DFT results

Q: What does HSE give for Ag<sub>2</sub>AlPd<sub>2</sub> [I4/mmm]?
A: The frequency of the lowest Γ-point optical mode (negative values denote imaginary frequencies) is 79.26 cm⁻¹.

Q: What does vdW-DF-cx give for TaAg [C2/m]?
A: The electronic density of states near the Fermi level (within about 0.4 eV) is 0.896 states/eV per atom.

Experimentally, unstrained NiTa2 (I4/mcm) has a volume of 15.55 Å³/atom (diffraction).
Q: What does EAM (force field) give for CuAl2-type NiTa<sub>2</sub> (+1.5% biaxial strain in the (001) plane)?
A: The cell volume per atom is 15.6 Å^3/atom.

Task: estimate the GGA-PBEsol result for F<sub>10</sub>HgIn<sub>2</sub>Zn [P-1].
Answer: one-third of the trace of the high-frequency dielectric tensor 2.663 and long-wavelength refractive index n<sub>∞</sub> averaged over polarisation directions 1.632